Simulation summary

[optB88-vdW] Ti₂CN (space group P4/mmm, tetragonal): calculated electronic band gap = 0.00 eV
[r2SCAN meta-GGA] Cs2PdF6 (space group Fm-3m), (110) surface, 12.6 Å film: ionisation energy = 7.57 eV
[DFT (PBE)] LaGeSi (space group F222, orthorhombic): unit cell dimension a = 6.059 angstrom, b-axis length = 6.061 angstrom, unit cell dimension c = 15.08 angstrom, D_calc = 5.748 g cm⁻³, mean distance to the closest neighbouring atom = 2.714 angstrom, mean La–neighbor distance (12 nearest neighbors) = 3.288 angstrom
[rev-vdW-DF2] Bi₂MnTe₄ (space group R3̄m, rhombohedral), 2D slab, 2-layer: net magnetization = 0.71 μB per atom
[PBEsol+D3(BJ)] zinc-blende GaN (space group F-43m), (110) surface, 9.5 Å film (remark: doubtful: it includes the strain energy of another functional's geometry): surface energy σ = 2.49 J/m²
[HSE06 hybrid DFT] Al₃ScN₄ (space group Pm3̄m, cubic): calculated widest gap in the density of states around E_F = 3.465 eV, calculated highest occupied to lowest unoccupied eigenvalue gap = 3.465 eV
[PET-OMat-S (machine-learned potential)] W₃VGe₂Si₆ (space group C2/m, monoclinic), Ga_Si center (next to 1 Ge, 4 Si, 3 V and 2 W), site fraction 1/18: substitution energy = 0.67 eV
[r2SCAN meta-GGA] aluminium oxide (Al₂O₃) (space group R3̄, rhombohedral), N_O center, site fraction 1/24 (remark: doubtful): highest spin moment of any atom = 0.543 μ_B
[MACE-MPA-0 (machine-learned potential)] FeNiB2 (space group P21/m), (010) surface, 7.5 Å film: surface energy σ = 2.57 J/m²
[SevenNet-0 (machine-learned potential)] beta-cristobalite SiO2 (space group I-42d), Ga substituting for Si, under +1% of biaxial strain in the (001) plane, 1 in 8: substitution energy = 5.22 eV
[DFT (PBE)] cadmium antimonide (CdSb) (space group Pbca, orthorhombic): atomic volume = 30.3 Å^3/atom; vs experimental value: volume = 28.46 Å³/atom (diffraction)
[vdW-DF-cx] CrLiSSe (space group R3m, rhombohedral), (112̄0) face, 5.4 Å thick layer: surface energy σ = 1.15 J/m²
[r2SCAN meta-GGA] Ga₃AsSb₂ (space group I4̄m2, tetragonal), (1 0 0) face, 4.2 Å thick layer: electron affinity χ = 4.01 eV
[PBE+D3(BJ)] tetragonal rutile stannic oxide, (1 0 0) face, 7.2 Å thick layer: ionisation energy = 7.76 eV; vs experimental value: SnO2 (P42/mnm): ionisation energy = 8.6 eV
[DFT-LDA] Si2GeC (space group P3m1): D_calc = 3.983 g cm⁻³, mean distance to the closest neighbouring atom = 2.018 angstrom, mean C–neighbor distance (4 nearest neighbors) = 1.993 angstrom, mean Ge–neighbor distance (4 nearest neighbors) = 2.281 angstrom
[r2SCAN+rVV10+SOC] Ti₂HfN₃ (space group P3̄m1, trigonal): average DOS within approximately ±0.4 eV of the Fermi level = 0.358 states/eV per atom